Calculated properties

According to PET-MAD-S 1.6 (machine-learned potential), trigonal ZnBeO2 in P3m1 has a V/N of 9.2 Å³ per atom.
At the SevenNet-l3i5 (machine-learned potential) level, Li2MnTa3O8 in R3m (+2% uniaxial strain along [0001]) shows a strain energy of 1.308 meV/atom and a uniaxial stress (tension positive) of 1.764 GPa.
According to DFT-PBEsol, hexagonal MoP in P63/mmc (-1.5% axial strain in the [1-100] direction) has a lattice parameter along the a axis of 3.171 Å, a c lattice constant of 12.79 Å, a mass density of 7.502 g/cm^3, a mean NN distance of 2.428 Å, a shortest P–X distance (X in the first shell) of 2.424 Å and a longest center-to-vertex distance in the P coordination polyhedron of 2.447 Å. In experiments on unstrained MoP (P-6m2), the density is 7.34 g/cm³.
According to DFT-PBE, GaAl2H9 in P-3m1 has a V/N of 10.3 Å³ per atom.
At the DFT-PBE level, trigonal CuCoSbP in P3m1 ((11-20) in-plane biaxial strain of +2%) shows a V/N of 16.3 Å³ per atom.
According to DFT-PBEsol, thortveitite-type In2Ge2O7 (P = 1.5 GPa) has a calculated band gap of 2.02 eV. As measured, In2Ge2O7 (C2/m) at ambient pressure has a band gap of 4.43 eV.
According to HSEsol, orthorhombic AlGaN2 in Pmc21 has a calculated direct band gap of 4.124 eV.
At the DFT (LDA) level, a free-standing 2D crystal of MoCrO6 (-0.5% equibiaxial in-plane strain) shows an electron effective mass m* of 0.88 m0.
At the MACE-MPA-0 (machine-learned potential) level, orthorhombic VNF in Cmmm (remark: not the ground state) shows an arithmetic mean of the Voigt and Reuss shear moduli of 90.23 GPa and a VRH-averaged elastic modulus E of 233.0 GPa.
According to DFT-PBEsol, orthorhombic WTa in Cmmm ((001) in-plane biaxial strain of +1.2%) has a min. optical phonon freq. at Γ (imag. as negative) of 143.8 cm-1.
According to DFT-PBE, orthorhombic NbCrO4 in Cmcm (remark: not the ground state) has a calculated band gap of 1.14 eV. Measurements on NbCrO4 (alloy, P42/mnm) find a band gap of 2.39 eV (UV-vis diffuse reflectance).
At the SevenNet-0 (machine-learned potential) level, rhombohedral ZrCoO3 in R3c shows an elastic stiffness c44 of 56.48 GPa, a Poisson's ratio from the Hill-averaged bulk and shear moduli of 0.346, a longitudinal wave velocity of the polycrystalline aggregate of 6.221 km/s, a speed of sound (shear waves, polycrystal) of 3.019 km/s and a θ_D from the mean sound velocity of 441.2 K.